Computed values

When monoclinic SnS2 (space group Pc) is calculated with HSE06+D3, the calculated smallest direct gap is 1.46 eV, the calculated band gap with SOC is 1.46 eV, the ρ_calc is 4.54 g/cm^3 and the signed distance to the hull of all other phases (positive above) is 68 meV per atom. Experimentally, SnS2 (P-3m1) has a smallest direct gap of 2.88 eV (optical measurement) and a band gap of 2.31 eV. Experimentally, SnS2 (berndtite, P-3m1) has a density of 4.5 g/cm³ (synthetic).
When cubic LiMg2Ga (space group Fm-3m) is calculated with phonons alone in PBEsol, at 300 K, the electron mean free path at 300 K is 8.8 nm.
When hexagonal CsCl·3H2O (space group P-6) is calculated with DFT (r2SCAN), the magnetic moment per atom is 0.00 μ_B/atom.
We ran hybrid DFT (HSE06) on rhombohedral KIO3 (space group R3c) and found that its calculated VBM–CBM gap is 3.95 eV. As measured, KIO3 (P1) has an optical gap of 4.02 eV (single crystal, 298 K, optical absorption edge).
We ran r2SCAN+rVV10 on trigonal PbNb2CCl2 (space group P-3m1) and found that its bandwidth of hyperbolic dispersion is 0.96 eV, its C* (CIE L*C*h) is 9, its L* is 72, its redness (a*) is 8, its b* value is -3 and its minimum ħω_p over polarizations is 0.70 eV.
When rhombohedral Zr4CdC3 (space group R-3m) is calculated with DFT (r2SCAN), the magnetic moment per atom is 0.00 μ_B/atom.
We ran r2SCAN+rVV10 on triclinic LiBiCl4 (space group P-1) and found that its E_form is -1.49 eV/atom.
When trigonal Sr19V12O49 (space group P3) is calculated with hybrid DFT (HSE06), the calculated VBM–CBM gap is 2.90 eV.
We ran DFT (r2SCAN) on SrZnGaP2 (space group R-3m) and found that its magnetic moment per atom is 0.00 μ_B/atom.
When Sc2Zr2N2S3 (space group R-3m) is calculated with r2SCAN, from the optical spectrum, the plasma frequency of the conduction electrons is 2.01 eV.
When orthorhombic Ba2PdCd (space group Amm2) is calculated with DFT (r2SCAN), the magnetic moment per atom is 0.00 μ_B/atom.
We ran DFT (r2SCAN) on orthorhombic ReRh2 (space group Cmcm) and found that its magnetic moment per atom is 0.00 μ_B/atom.
We ran DFT (r2SCAN) on tetragonal Li11O4(PO4) (space group P-42m) and found that its volume is 8.7 Å³/atom.
We ran r2SCAN+rVV10, from the Fermi surface on orthorhombic Nb7B4C4 (space group Immm) and found that its mean plasma frequency is 3.69 eV.
We ran DFT (r2SCAN) on rhombohedral Ba2PbWO6 (space group R-3) and found that its E_form is -2.55 eV/atom.
We ran DFT (r2SCAN) on monoclinic Na3Nb2O2(PO4)3 (space group Cc) and found that its calculated VBM–CBM gap is 2.93 eV.
When TbNi2Ge2 (space group P4/nmm) is calculated with a learned potential, quasi-harmonic to first order, on a structure that the potential relaxed and DFT didn't, the MLIP-predicted c-axis CTE at 300 K is 0.3 ppm/K.
When hexagonal NaSr4 (space group P63/mmc) is calculated with phonons alone in r2SCAN, at 300 K, the electron MFP at 300 K from r²SCAN is 18.4 nm.
When monoclinic IrSbAs (space group P21/c) is calculated with DFT (r2SCAN), the static relative permittivity is 29.6.
When Ag3SI (space group R3) is calculated with r2SCAN, for one domain at 0 K, the absolute value of the piezoelectric charge constant d_33 along the c axis is 6.7 pC/N.
We ran DFT (r2SCAN) on tetragonal Rb3BaHTe2 (space group I4mm) and found that its magnetic moment per atom is 0.00 μ_B/atom.
When orthorhombic Po2O3(CO3) (space group Cmc21) is calculated with hybrid DFT (HSE06), the calculated smallest direct gap is 4.33 eV.
When monoclinic RbB2F7 (space group P21) is calculated with r2SCAN+rVV10, the static relative permittivity is 4.1.
When cubic Er6MgPb (space group Fm-3m) is calculated with DFT (r2SCAN) (remark: 4f moments left out), the magnetic moment per atom is 0.27 μ_B/atom.